Calculated properties

Within r2SCAN, Pb3SnSe4 in R-3m (-1% biaxial strain parallel to (0001)) is found to have a volume of 28.6 Å³/atom.
Rb4Li2BiSb in Amm2 was studied in HSE06 (remark: without LO-TO splitting), where its highest zone-center phonon frequency equals 425 cm-1.
Ti3AuAl2 in P4/mmm was studied in r²SCAN+SOC, where its volume equals 16.2 Å³/atom.
AlNbO4 in P2/c (-1% biaxial strain parallel to (100)) was studied in LDA, where its energy relative to the unstrained cell equals 1.367 meV/atom and its mean in-plane stress, positive in tension equals -1.755 GPa.
BiTeF in P63mc was studied in PBE0-1/3+SOC, where its volume equals 28.9 Å³/atom.
Within TM, Nb4GeSn3 in P-43m is found to have a density of states within about 0.2 eV of the Fermi level of 1.235 states/eV per atom.
B2PAs in P-4m2 (at 12 GPa) was studied in PBEsol, where its lowest optical phonon at the zone centre (negative if imaginary) equals 241.1 cm⁻¹.
AuSn in Cmcm was studied in r2SCAN (remark: doubtful: two programs disagree under PBEsol), where its mean distance to the nearest neighbour equals 2.818 Å and its shortest distance from Au to another atom equals 2.818 Å.
Within HSE06, CaRuRhAs2 in I-4m2 is found to have a formation energy of -0.89 eV/atom.
PdNiIn2 in P4/mmm was studied in PBEsol, where its elastic constant C13 equals 127.6 GPa, its elastic constant C33 equals 163.2 GPa, its elastic constant C44 equals 64.51 GPa, its Drude plasma energy (mean over directions) equals 7.046 eV, its Drude plasma energy (in the basal plane) equals 7.147 eV and its Drude plasma energy (along c) equals 6.840 eV.
Hf2SnSTeSe4 in P1 was studied in r²SCAN+D3(BJ) (remark: doubtful: it relaxed to a cell whose proportions differ from the given one's by over 8%), where its shear modulus (Hill average) equals 17.53 GPa, its Young's modulus (Hill average) equals 43.75 GPa, its highest zone-centre vibration of the computed cell equals 293.5 cm⁻¹, its energy of mixing from Hf2SnSSe5 and Hf2SnSTe5 in the Cm structure equals 3.726 meV/atom and its Poisson's ratio (Hill average) equals 0.248.
Within LDA, RuRhGa2 in P4/mmm (remark: without LO-TO splitting) is found to have a highest zone-center phonon frequency of 266 cm-1.
Ni4N in Pm-3m (+1.2% biaxial strain parallel to (001)) was studied in PBEsol, where its density of states within about 0.2 eV of the Fermi level equals 1.663 states/eV per atom, its spin polarisation near the Fermi level equals -46.77 %, its largest spin moment on one atom equals 0.664 μB, its energy relative to the unstrained cell equals 3.970 meV/atom and its mean in-plane stress, positive in tension equals 5.064 GPa.
OsAlO4 in P21/c was studied in r2SCAN, where its net magnetic moment equals 0.18 μB/atom.
NbAu2 in P6/mmm was studied in PBEsol, where its volume equals 16.8 Å³/atom. When it is measured, the volume is 16.89 Å³/atom (diffraction).
NbFePt2 in P4/mmm was studied in PBEsol, where its density of states within about 0.2 eV of the Fermi level equals 0.561 states/eV per atom, its mean Fermi velocity equals 2.750 10⁵ m/s, its spin polarisation near the Fermi level equals -70.23 %, its shear modulus (Hill average) equals 147.2 GPa, its Young's modulus (Hill average) equals 371.9 GPa and its elastic constant C11 equals 390.6 GPa.